Formula; Symmetry; Method; Remark; ΔH_f [eV/atom]; expt.
BaCu2SiS4; I-42m; DFT (LDA); doubtful: it includes the strain energy of another functional's geometry; -0.98; -
Li2B2STe2Se; C2; revTPSS; doubtful: it includes the strain energy of another functional's geometry; -0.44; -
ZrNi₂Si₂; I4/mmm; r2SCAN+rVV10; -; -0.86; -
Be2Nb; P6/mmm; DFT-HSE06; -; -0.24; Be2Nb (Fd-3m): formation enthalpy -61.09 kJ/mol (298.15 K)
BaCu₂InSn; I-4m2; DFT-r2SCAN; -; -0.25; -
Ca8LiPd3; P422; MACE-MPA-0 (machine-learned potential); -; -0.41; -
Zr₂AlSi₂; Immm; DFT-PBEsol; -; -0.82; -
FeNiP; P4/nmm; SevenNet-l3i5 (machine-learned potential); -; -0.52; -
InAl₄P₂Sb₃; Cm; DFT (LDA); doubtful: it includes the strain energy of another functional's geometry; -0.26; -
CdHg₄Se₄Te; Imm2; DFT-r2SCAN; -; -0.32; -
Mg₄SnSiO₈; F-43m; DFT-PBEsol; -; -2.59; -
W₂CuPd₃; Pmm2; DFT-PBEsol; -; 0.00; -
MgSrRh4; F-43m; TM; -; -0.11; -
BaSrGa₂Sn₂; P4mm; DFT-HSE06; -; -0.41; -
ordered Mg₀.₅Cd₀.₅Te; Pmn2₁; BLYP; -; -0.81; -
Nb₅AlC₂; P-6m2; DFT-HSE06; doubtful: it includes the strain energy of another functional's geometry; -0.51; -
PbCd₃S₄; Cm; DFT-PBEsol; -; -0.54; -
AuGeAs; R3m; PET-MAD-S 1.6+D3(BJ) (machine-learned potential); -; 0.00; -
Tl₂PbGeBr₆; R3; DFT-r2SCAN; -; -0.98; -
In3GaAlSb5; Cm; DFT-PBEsol; -; -0.09; -
LaSeO; I4/mmm; DFT-PBEsol; -; -2.63; -
BaMgCu2Al2; P-3m1; DFT-r2SCAN; -; -0.21; -
Ti₃Co₆Ni₂Pt; C2/m; DFT-PBEsol; -; -0.41; -
Cs₂Rb₂K₃NaS₄; Fmm2; DFT-PBEsol; -; -1.06; -
In4Ga3AlAs8; P-4m2; rev-vdW-DF2; doubtful: it includes the strain energy of another functional's geometry; -0.25; -
SbSeCl; P63mc; SCAN+rVV10; -; -0.58; -
Li3PO4; P-43m; LAK; -; -2.43; Li3PO4 (Pmn21): formation enthalpy -2096 kJ/mol (powder, 298.15 K, evaluated thermochemical data)
Sc₆CoPtCu₄; C2/m; DFT-PBEsol; -; -0.45; -
La₂PSe; R-3m; DFT-HSE06; doubtful: it includes the strain energy of another functional's geometry; -2.09; -
KSnSeS₂; P1; r2SCAN+D3(BJ); -; -0.84; -
WPtHg; P4/nmm; DFT-r2SCAN; -; -0.03; -
CsInSe2; I-4m2; MS2; doubtful: it includes the strain energy of another functional's geometry; -0.96; -